Computed values

Task: estimate the DFT (PBEsol) result for neutral V_Bi in hexagonal Na3Bi (P6_3/mmc, No. 194) (24-atom supercell, Bi-rich conditions).
Answer: ΔEf 1.5 eV

Task: estimate the PBEsol+D3 result for the (110) face of zinc-blende HgSe (F-43m, No. 216) (10.9 Å slab) (remark: doubtful: it includes the strain energy of another functional's geometry).
Answer: surface energy γ 0.3 J/m²

Q: What does rev-vdW-DF2 give for neutral S_Se in PdSeS (Pca2_1, No. 29) (24 atoms per supercell, pure elements as reference)?
A: The ΔEf is -0.2 eV.

Task: estimate the DFT (PBE) result for the (11-20) surface of InGaPSb (P3m1) (6.4 Å film).
Answer: ionization potential 4.9 eV

Task: estimate the DFT (PBEsol) result for the (110) face of rock-salt AlAs (Fm-3m, No. 225) (13.0 Å slab).
Answer: ⟨dNN⟩ 2.569 Å, distance between the top and bottom atomic planes of the slab 11.37 Å and closest atom–atom distance 2.500 Å

Q: What does PBE+D3(BJ) give for Na3Ag2F5 (Immm, No. 71) (remark: doubtful: it includes the strain energy of another functional's geometry)?
A: The formation energy per atom is -2.0 eV/atom.

Task: estimate the LAK result for Sr2Li2AlSn (P6_3mc, No. 186).
Answer: density of states within about 0.4 eV of the Fermi energy 0.379 states/eV per atom

Task: estimate the DFT (PBEsol) result for neutral V_C (next to 3 Hf and 3 Mo) in Hf3MoC4 (R-3m, No. 166) (32 atoms/cell).
Answer: average outward displacement of the defect's nearest neighbors 0.090 Å and maximum host-atom displacement 0.137 Å

Q: What does DFT-LDA give for BN (P-6m2, No. 187)?
A: The average volume per atom is 9 Å^3/atom.
In experiments on BN (F-43m), the volume is 5.91 Å³/atom (diffraction).

Q: What does PET-MAD-S 1.6 (machine-learned potential) give for Mg2Cd2HgS5 (R3m)?
A: The elastic stiffness c44 is 14.73 GPa.

Task: estimate the r2SCAN meta-GGA result for a neutral Al vacancy in TiAgAl2 (P4/mmm) (32-atom cell, from the pure elements).
Answer: ΔEf 1.8 eV

Task: estimate the PBE+rVV10L result for a sheet of NbWS4 (Cm) (1 layer).
Answer: density of states within about 0.2 eV of the Fermi energy 0.462 states/eV per atom